Calculated properties

Crystal & Space group & System & Functional & Remark & Result & experiment \\
\hline
Zn$_{5}$S$_{3}$Se$_{2}$ & #166 & - & WC & - & D(E) averaged from about 0.2 eV below to about 0.2 eV above E$_{F}$ 0.157 states/eV per atom & - \\
LaRh2Si2N & I4/mmm & +3% biaxial strain in the (100) plane & DFT-HSE06 & - & D(E) averaged from about 0.2 eV below to about 0.2 eV above E$_{F}$ 0.289 states/eV per atom; energy difference ΔE with respect to the unstrained lattice 23.51 meV/atom; mean in-plane stress (negative in compression) 7.787 GPa & - \\
famatinite (Cu$_{3}$SbS$_{4}$) & - & [100] axis strained uniaxially by -1% & DFT-r2SCAN & - & D(E) averaged from about 0.2 eV below to about 0.2 eV above E$_{F}$ 0.145 states/eV per atom; energy difference ΔE with respect to the unstrained lattice 0.303 meV/atom; uniaxial tensile stress (negative in compression) -0.521 GPa & - \\
BaSr2NiSi2O8 & P-3m1 & - & CAM-B3LYP & - & compression modulus 115 GPa & - \\
BeHg$_{3}$S$_{2}$Se$_{2}$ & #42 & +2% (001) biaxial strain & vdW-DF-cx & - & energy difference ΔE with respect to the unstrained lattice 2.990 meV/atom; mean in-plane stress (negative in compression) 1.010 GPa & - \\
CdZn$_{5}$STe$_{3}$Se$_{2}$ & #8 & - & DFT-PBEsol & - & calculated bandgap energy 0.72 eV & - \\
BeCdZn$_{2}$S$_{4}$ & #160 & +1.5% (0001) biaxial strain & DFT-r2SCAN & - & energy difference ΔE with respect to the unstrained lattice 3.710 meV/atom; mean in-plane stress (negative in compression) 1.979 GPa & - \\
V4Fe3W & Im-3m & - & DFT-PBEsol & - & average volume per atom 12.2 Å3/atom & - \\
YRuIr & #74 & +1.5% (001) biaxial strain & PET-OMAD-S (machine-learned potential) & - & average volume per atom 17.5 Å3/atom & - \\
Sr$_{2}$TaNbO$_{7}$ & #8 & -1.5% (001) biaxial strain & DFT-r2SCAN & - & energy difference ΔE with respect to the unstrained lattice 2.208 meV/atom; mean in-plane stress (negative in compression) -1.362 GPa & - \\
AlGaZnO4 & R3m & - & DFT-r2SCAN & without LO-TO splitting & highest Γ-point phonon frequency 751 cm-1 & - \\
chalcopyrite CdGeAs$_{2}$ & - & - & MACE-MPA-0+D3(BJ) (machine-learned potential) & without LO-TO splitting & highest Γ-point phonon frequency 251 cm-1 & highest zone-centre phonon = 273.7 cm⁻¹ (room-temperature micro-Raman) \\
orthorhombic CaCl$_{2}$ & #58 & - & DFT-PBEsol & - & Debye temperature from elastic constants 256.4 K & - \\
Mg$_{2}$SnO$_{4}$ & #36 & - & DFT-PBEsol & - & formation energy from the elements -2.26 eV/atom & - \\
MnIrCoGe & #216 & at 6 GPa & DFT-r2SCAN & - & lattice constant a 5.872 Å; theoretical density 12.42 g/cm^3; mean NN distance 2.543 Å; shortest Co–X distance (X in the first shell) 2.543 Å; largest Co–ligand distance in the first coordination shell 2.543 Å; (V − V$_{0}$)/V$_{0}$ -2.588 % & - \\
InCu$_{2}$PSe$_{4}$ & #121 & - & DFT-r2SCAN & - & average volume per atom 23.9 Å3/atom & - \\